Calculated properties

Formula & Space group & lab value & Method & Remark & Result \\
\hline
monoclinic BaO$_4$(11-1) surface & C2/c & - & r2SCAN+rVV10 & - & vacuum work function 5.27 eV \\
orthorhombic TiRb$_2$O$_3$ & Cmce & - & hybrid DFT (HSE06) & or more & HSE06 hole effective mass along the heaviest direction 50 m0 \\
tetragonal Ru$_4$TaHf$_3$ & P4/mmm & - & DFT (r2SCAN) & - & magnetic moment per atom 0.00 μB per atom \\
orthorhombic Ga$_2$Ba$_3$Ge$_2$ & Immm & - & anisotropic Eliashberg theory in r2SCAN & - & T$_c$ (anisotropic Eliashberg, r2SCAN, any SOC correction included) 0.2 K \\
rhombohedral CuGePS & R3m & - & r2SCAN+rVV10 & without scattering by electrons & r2SCAN phonon thermal conductivity in the a direction at 300 K from Boltzmann transport theory 21.34 W/(m·K); lattice thermal conductivity along the b axis at 300 K (BTE, r2SCAN) 21.34 W/(m·K); lattice contribution to the c-axis thermal conductivity at 300 K from Boltzmann transport theory at the r2SCAN level 18.54 W/(m·K); isotropic average of the lattice thermal conductivity tensor at 300 K without isotopic disorder (phonon Boltzmann equation, r2SCAN meta-GGA) 21.23 W/(m·K); max. principal κ$_L$ (300 K, BTE, r2SCAN) 21.34 W/(m·K) \\
Sr2(CN2)F2 & P-3m1 & - & hybrid DFT (HSE06) & - & V/N 16.9 Å³ per atom \\
orthorhombic GaO & Imm2 & - & DFT (r2SCAN) & - & volumetric mass density 4.65 g/cc; energy relative to the most stable decomposition products 37 meV per atom; cohesion energy 4.57 eV/atom \\
NaNdMo2O8 & I-4 & - & DFT (r2SCAN) & 4f levels left out & calculated smallest direct band-gap energy E$_g$,dir 3.84 eV \\
tetragonal CoMn$_8$ & I4/mmm & - & Meep, on r2SCAN & - & wire-grid polarizer extinction ratio at 248 nm 28.3 dB; WGP transmission T (λ = 248 nm) 49 % \\
tetragonal HfMgN$_2$ & I4$_1$/amd & - & BSE on r2SCAN & - & N K-edge linear dichroism 0.67 Mb; redshift of the first nitrogen K-edge peak from the conduction band onset by the Bethe-Salpeter equation -1.1 eV \\
Hg3Cl2 & Fdd2 & - & hybrid DFT (HSE06) & - & calculated smallest direct band-gap energy E$_g$,dir 2.36 eV \\
rhombohedral AlZnPS & R3m & - & r2SCANh & - & V/N 20.0 Å³ per atom \\
orthorhombic Ag$_2$Se & Pnma & Ag2Se (P212121): volume 19.80 Å³/atom (diffraction) & DFT (r2SCAN) & - & V/N 20.4 Å³ per atom \\
Hf2ZrC2 & R-3m & - & DFT (r2SCAN) & - & frequency of the highest optical mode at q = 0 neglecting LO–TO splitting 576 cm-1; lowest optic-mode frequency ω$_{opt}$,min 85 cm-1; rms vibrational wavenumber 358 cm-1 \\
tetragonal Bi$_3$In$_5$(100) surface & I4/mcm & - & r2SCAN+rVV10 & - & surface energy γ 0.49 J/m² \\
trigonal InZnLiF$_6$ & P321 & - & AMSET without the carriers' screening of phonons (r2SCAN's bands fitted to HSE06's, with spin-orbit coupling) & - & relative contribution of polar optical phonons to electron scattering in the pure crystal at 600 K 99 %; n-type power factor anisotropy at 600 K (AMSET, best-axis peak over worst-axis value at the same doping) 1.1; AMSET-calculated best-axis power factor (PF) at 600 K, maximized over electron concentration 1.2 μW/(cm K²); electrical conductivity at an electron concentration of 10¹⁹ cm⁻³ and 600 K (AMSET) 7 S/cm; AMSET carrier mobility at an n-type doping level of 10¹⁹ cm⁻³ and T = 600 K 5 cm2/V·s \\